Compound; Space group; Functional; Result; measured
Er6Ga2Al; Pnma; r²SCAN+rVV10; "rigidity modulus 32 GPa; Young's modulus E 82 GPa"; -
beta-InSe; P63/mmc; r²SCAN+rVV10; "κph,a (300 K, r2SCAN BTE) 12.03 W/m-K; b-axis lattice thermal conductivity at 300 K from the Boltzmann transport equation with r2SCAN 12.03 W/m-K; κL along c at 300 K (r2SCAN-BTE) 1.68 W/m-K; phonon mean-free-path at a normalised accumulated thermal conductivity of 0.5 at 300 K (Peierls–Boltzmann equation, r²SCAN) 98.9 nm; isotopically pure average lattice thermal conductivity at 300 K (r2SCAN, BTE) 8.75 W/m-K; fractional four-phonon contribution to the inverse lifetime of heat-carrying phonons at 300 K from Boltzmann transport theory at the r2SCAN level 16.7 %"; "InSe (R3m): thermal conductivity = 8.5 W/(m K) (in the basal plane, 295 K, beam-offset time-domain thermoreflectance); InSe (γ, R3m): thermal conductivity = 1.74 W/(m K) (along c)"